First-principles data

rhombohedral lanthanum aluminium oxide, Mg interstitial defect by r²SCAN, against HSE06's band edges → depth of the defect's deepest level from the nearer band edge 1.11 eV
Nd5Sb4Te [I4/m] by r²SCAN+rVV10 → elongation of the equilibrium crystal shape 1, flatness of the Wulff construction 1.006, average surface energy of the equilibrium crystal shape 0.69 J m-2, nanoparticle formation energy (size 5 nm) -1.328 eV/atom, equilibrium morphology sphericity 0.81
(110)-oriented WAl surface [P4/nmm], slab: large by DFT-r2SCAN → ΔE_ads(H2O) at the r²SCAN level -0.58 eV, ΔE_ads(NH3) at the r²SCAN level -1.02 eV, H2O adsorption energy minus NH3 adsorption energy with the r2SCAN meta-GGA functional 0.44 eV
BaNi [R-3m] by r²SCAN+rVV10 → formation enthalpy 0.04 eV/atom
Ge4Se9 [Pca21] by r²SCAN+rVV10 → formation enthalpy -0.27 eV/atom
Sc3GaO6 [Ia-3], carriers: electrons by HSE06 with spin-orbit coupling where it matters, at 300 K → m*_DOS,e (HSE06) 0.46 m₀
LaGd2Ni9 [R-3m] by DFT-r2SCAN → square root of the Fermi-surface average of v_F² 2.14 10⁵ m/s, ωp (E ∥ a) 2.51 eV, b-axis plasma energy ħω_p 2.51 eV, ωp,c 2.48 eV
Cd(SH)Cl [P63mc] by r²SCAN+rVV10 → formation enthalpy -0.77 eV/atom
ZrTiInN [P-3m1] by DFT-r2SCAN → formation enthalpy -1.19 eV/atom
Sn3Te [P4/mmm] by r²SCAN+rVV10 → density ρ 6.81 g/cc, E_compound − E_competing phases 67 meV per atom, cohesive energy 3.30 eV/atom, D(EF) 0.37 per eV per atom
lanthanum(III) phosphate [P21/c] by DFT-HSE06 → calculated minimum direct band gap 7.68 eV [measured: optical gap = 8.0 eV (host exciton creation energy near 10 K)]
L10 PdAg by DFT-r2SCAN → mean formation energy of a set of vacancies 1.19 eV
La2AlS [Cmcm] by DFT-HSE06 → calculated bandgap 0.00 eV
olivine-type NaTbGeO4 by DFT-r2SCAN → density ρ 5.41 g/cc, E_compound − E_competing phases -33 meV per atom
wurtz-stannite Ag2HgGeS4 by DFT-r2SCAN → formation enthalpy -0.30 eV/atom
Cu2SiTe3 [Cc] by DFT-HSE06 → magnetization M 0.00 μB/atom
TiV2O4 [P-1] by r²SCAN+U → incompressibility 166 GPa
Ca2SnGeSi2O10 [P-1] by DFT-r2SCAN → cell volume per atom 11.5 Å^3/atom
(11-20)-oriented GdFe4B surface [P6/mmm] by DFT-r2SCAN → surface formation energy 2.18 J m-2
BaCdOTe [P63mc] by HSE06+D3 → calculated minimum direct band gap 2.65 eV, calculated Eg^SOC 2.37 eV, density ρ 6.07 g/cc, E_compound − E_competing phases -47 meV per atom
Zn2Sn2As3N [C2], H interstitial defect by DFT-r2SCAN → binding energy (BE) of one additional H atom -0.33 eV, volume occupied by a single inserted H atom 20.5 Å3, Δμ_tot of the cell upon incorporation of a single H atom 0.00 Bohr magnetons
(102)-oriented AgMg2GaS4 surface [I-42m] by r²SCAN+rVV10 → surface formation energy 0.72 J m-2
NbSi31 [Cm] by DFT-HSE06 → calculated bandgap 0.84 eV
potassium hexachlorotantalate(V) [R-3] by DFT-HSE06 → calculated bandgap 3.93 eV
Sr4Ga6O13 [Iba2] by DFT-HSE06 → formation enthalpy -2.28 eV/atom
trivanadium silicide [P42/n] by DFT-r2SCAN → formation enthalpy -0.38 eV/atom [measured: V3Si (cubic, Pm-3n): formation enthalpy = -154.9 kJ/mol]
(210)-oriented Nb4CuSi surface [P4/mcc] by DFT-r2SCAN → surface formation energy 2.61 J m-2
MgAlCrO4 [Imma] by DFT-r2SCAN → magnetization M 0.00 μB/atom
(311)-oriented SrIr2 surface [Fd-3m] by DFT-r2SCAN → work function 3.31 eV
In2SnBr6 [P-1] by DFT-HSE06 → calculated minimum direct band gap 2.81 eV
K2CuP [Cmcm] by DFT-HSE06 → calculated minimum direct band gap 1.99 eV
ZrZnIn [Cmmm] by DFT-r2SCAN → shear modulus 61 GPa, Young's modulus of elasticity 152 GPa